DFT results

Crystal  Symmetry  Theory  Atomic volume at 300 K with phonon contributions (PBEsol) [Å^3/atom]  observed
YZn₂  Imma, orthorhombic  PBEsol, at 300 K with vibrations  19.39  -
inverse perovskite La₃InN  -  PBEsol, at 300 K with vibrations  26.20  volume = 26.96 Å³/atom (diffraction)
LaOs4As12  Im-3  PBEsol, at 300 K with vibrations  18.41  -